Within PBEsol, the Mg₄SiGe (11-20) surface (space group R-3m) (9.0 Å film) is found to have a calculated direct band gap of 0.411 eV. Within LDA, a substitutional Ga impurity at the Si site (GaSi) in Ge₃Si₃N₈ (space group P-6) (1 in 6) (remark: doubtful) is found to have a net spin magnetic moment per cell of 0.477 μ_B and a maximum site-projected spin moment of 0.152 μ_B. Within HSE06@PBE, the (001) surface of Ruddlesden-Popper Ba2SnO4 (space group I4/mmm) (13.3 Å film) is found to have an ionization potential of 5.01 eV. Within HSE06, the Ge₂BiSbTe₅ (010) surface (space group Cm) (9.2 Å film) (remark: doubtful: the step to a band edge, which was taken from another method's bands, may not hold here) is found to have a calculated energy gap of 0.29 eV. Within r²SCAN+rVV10, a substitutional Sb impurity at the Ta site (SbTa) in MoTaS₄ (space group P-6m2) (8.33% Sb) is found to have an electronic DOS in a window of about ±0.4 eV centered on the Fermi energy of 0.223 states/eV per atom. Within PBEsol, the RuMnP₂ (001) surface (space group P2₁/m) (12.0 Å film) (remark: doubtful) is found to have a calculated energy gap of 0.00 eV. Within PBEsol, Al₂NiRh (space group P4/mmm) is found to have a volume of 12.5 Å^3/atom. the Cu₂BaPAs (100) surface (space group I4mm) (6.1 Å film) was studied in PBEsol (remark: doubtful), where its electronic DOS in a window of about ±0.2 eV centered on the Fermi energy equals 0.628 states/eV per atom. TiNbHfGeO₈ (space group P222) was studied in r2SCAN (remark: doubtful: it includes the strain energy of another functional's geometry), where its E_mix (ref. HfNbTi₂O₈ and HfNbGe₂O₈, both P422) equals -31.54 meV/atom. Experiment gives undoped TiBaO3 (P4mm) a band gap of 3.2 eV. Within PBEsol, the neutral Ti vacancy (VTi) in orthorhombic TiBaO₃ (under -1.6% of biaxial strain in the (001) plane, 30-atom cell) is found to have a calculated largest gap near EF of 2.437 eV and a calculated highest occupied to lowest unoccupied eigenvalue gap of 0.000 eV. Within WC, the rutile WO₂ (100) surface (space group P4₂/mnm) (12.5 Å film) is found to have a calculated energy gap of 0.00 eV. Within PBEsol, a substitutional S impurity at the N site (SN) (site 2 of 6) in Al₂InN₃ (space group Cm) (1 in 18) is found to have a substitutional energy of 2.77 eV.